- CoMoNb2 in Fm-3m: PBEsol cell volume per atom 15.2 Å^3/atom
- Al4ScY3 in Im-3m: PBEsol cell volume per atom 21.7 Å^3/atom
- GaCdZn in P4/nmm: vdW-DF3-opt2 cell volume per atom 18.8 Å^3/atom
- ZrPt4S5Se5 in Cm: rVV10 cell volume per atom 21.6 Å^3/atom
- Y2Ir3Rh in R-3m: SOGGA11 cell volume per atom 18.0 Å^3/atom
- Cu8Se in I4/mmm: r²SCAN cell volume per atom 12.3 Å^3/atom
- GaAlInP2As in C2: r²SCAN cell volume per atom 22.9 Å^3/atom
- CdBaO2 in Pnma: HSE06 cell volume per atom 17.0 Å^3/atom; vs experimental value: volume 16.86 Å³/atom (diffraction)
- 4Hb-TaS2 in P6_3/mmc: rVV10 cell volume per atom 19.8 Å^3/atom; vs experimental value: TaS2 (Fmm2): volume 35.06 Å³/atom (diffraction)
- Zn4STe3 in Cm: Stillinger-Weber (force field) cell volume per atom 26.1 Å^3/atom
- Pt3Fe2W in P4/mmm: PET-OMat-S (machine-learned potential) cell volume per atom 14.6 Å^3/atom
- Zr2LaKO6 in I-42m: MACE-MPA-0 (machine-learned potential) cell volume per atom 14.3 Å^3/atom
- Bi2ZrHf3P2 in P3m1: PBEsol cell volume per atom 20.9 Å^3/atom
- BaCaIr2O8 in C2: optPBE-vdW cell volume per atom 15.9 Å^3/atom
- Ga4AgCa in C2/m: r2SCAN+D3(BJ)-ATM cell volume per atom 19.4 Å^3/atom
- Sn4NbTa3Zr2Hf2 in C2: r²SCAN cell volume per atom 21.0 Å^3/atom
- In2Sb2Te5S in Cm: LDA cell volume per atom 29.5 Å^3/atom
- SnAlAu2Sr in P4/nmm: r²SCAN cell volume per atom 23.1 Å^3/atom
- Pt4CoFe5 in Pmmm: EAM (force field) cell volume per atom 12.5 Å^3/atom
- BiAgSb2Te4 in I4/mmm: HSE06 cell volume per atom 30.1 Å^3/atom
- Hg4CdS2Se3 in I-4m2: r²SCAN cell volume per atom 28.1 Å^3/atom
- InScN2 in Pmc2_1: GAM cell volume per atom 15.6 Å^3/atom
- RbCsGeCl3Br in Amm2: PET-OMAD-S (machine-learned potential) cell volume per atom 32.8 Å^3/atom
- FePtPd6Ni8 in Cmmm: SevenNet-l3i5 (machine-learned potential) cell volume per atom 13.1 Å^3/atom